Computed values

tetragonal strontium tin titanium oxide (Sr2SnTiO6) (#123) / PBE0 / computed minimum direct band gap 4.431 eV
In2AlGaO6 (R3), -2% biaxial strain in the (0001) plane / mBJ / computed minimum direct band gap 4.020 eV
PbHgS2 (R3m) / HSE06@PBE / computed minimum direct band gap 1.656 eV
orthorhombic yttrium tantalum oxide (YTaO4) (#36), at 10 GPa / HSE06@PBE / computed minimum direct band gap 5.547 eV; vs measured: YTaO4 (C2/c) at ambient pressure: band gap 5.0 eV (transmittance)
chalcopyrite CuGaS2 / PBEsol0 / computed minimum direct band gap 2.735 eV; vs measured: band gap 2.5 eV (10 K, free-exciton photoluminescence)
trigonal BaAlSiH (#156) / MS2 / computed minimum direct band gap 1.414 eV
tetragonal tin zinc oxide (Sn3ZnO4) (#99) / HSE06@PBE / computed minimum direct band gap 1.855 eV
trigonal barium chloride (BaCl2) (#164) / GW (G0W0@PBE) / computed minimum direct band gap 7.306 eV
GeTi3O8 (Cmmm) / DFT (PBEsol) / computed minimum direct band gap 1.464 eV
HfSn2S5Se, two-dimensional structure, -1.2% biaxial strain in its plane / PBE0@PBE / computed minimum direct band gap 2.672 eV
rhombohedral GeSi5N8 (#166) / HSE06@PBE / computed minimum direct band gap 3.632 eV
Sr2ZrTiO6 (Amm2), at 6 GPa / PW91 / computed minimum direct band gap 2.872 eV
rhombohedral cadmium chloride (CdCl2) (#166), +1% biaxial strain in the (0001) plane / PBE+D3(BJ) / computed minimum direct band gap 3.510 eV; vs measured: unstrained CdCl2 (R-3m): band gap 6.4 eV (single crystal, near-normal-incidence reflectance)
MgGeZn2O4 (P-42m), on the lattice of MgCdZn2O4 / DFT (PBE) / computed minimum direct band gap 1.213 eV
PbBiO2Cl (Cmcm), +6.75% shear strain between [010] and [001] / hybrid DFT (HSE06) / computed minimum direct band gap 3.103 eV; vs measured: PbBiO2Cl (Cmcm): optical gap 2.45 eV (at an unstated temperature, by diffuse reflectance, on a powder)
trigonal aluminum gallium nitride (AlGaN2) (#156) / BLYP / computed minimum direct band gap 2.596 eV
trigonal In6SbAs5 (#156) / B3LYP (remark: doubtful: the run may have ended in a false, metastable or unconverged electronic or spin state) / computed minimum direct band gap 0.553 eV
tetragonal lanthanum yttrium aluminum oxide (LaYAl2O6) (#121) / PBE0@PBE / computed minimum direct band gap 6.171 eV
hexagonal La2SSe2 (#187) / HSE06@PBE / computed minimum direct band gap 2.649 eV
monoclinic calcium cadmium iodide (CaCdI4) (#12) / HSEsol / computed minimum direct band gap 3.321 eV
monoclinic HfZrS2Se2 (#8) / hybrid DFT (HSE06) / computed minimum direct band gap 1.154 eV
tetragonal gallium aluminum antimonide (Ga3AlSb4) (#115) / DFT (PBEsol) / computed minimum direct band gap 0.276 eV
vacancy-ordered double perovskite Cs2SnCl6 (#225), +2.4% uniaxial strain along [001], other dimensions held / HSE06@PBE / computed minimum direct band gap 3.981 eV; vs measured: unstrained Cs2SnCl6 (Fm-3m): optical gap 4.89 eV (powder, diffuse reflectance)
trigonal intermetallic SrMg2Bi2 (#164), +2.4% uniaxial strain along [11-20] / PBE0@PBE / computed minimum direct band gap 1.603 eV
demicheleite-(Cl) (BiSCl) (Pnma), +1.5% biaxial strain in the (001) plane / PBE0@PBE / computed minimum direct band gap 3.132 eV; vs measured: unstrained BiSCl (SbSI type, Pnma): band gap 1.89 eV
monoclinic SnGe2SiO8 (#10) / DFT (r2SCAN) / computed minimum direct band gap 2.472 eV
Mg2Cd4S5Se (P3m1) / HSE06@PBE / computed minimum direct band gap 2.342 eV
monoclinic calcium magnesium zinc arsenide (CaMgZn4As4) (#10) / LDA+U / computed minimum direct band gap 0.332 eV
monoclinic indium gallium nitride (InGa5N6) (#8) / HSE06@PBE / computed minimum direct band gap 2.421 eV
Ge2HfSiO6 (P4/mmm) / DFT-LDA / computed minimum direct band gap 1.297 eV
orthorhombic tin tungsten oxide (SnWO5) (#26), on the lattice of TiWO5 / DFT (PBEsol) / computed minimum direct band gap 2.892 eV
6H-ZnS, -3% biaxial strain in the (0001) plane / HSE06@PBE / computed minimum direct band gap 3.228 eV; vs measured: unstrained ZnS (6H, P63mc): band gap 3.84 eV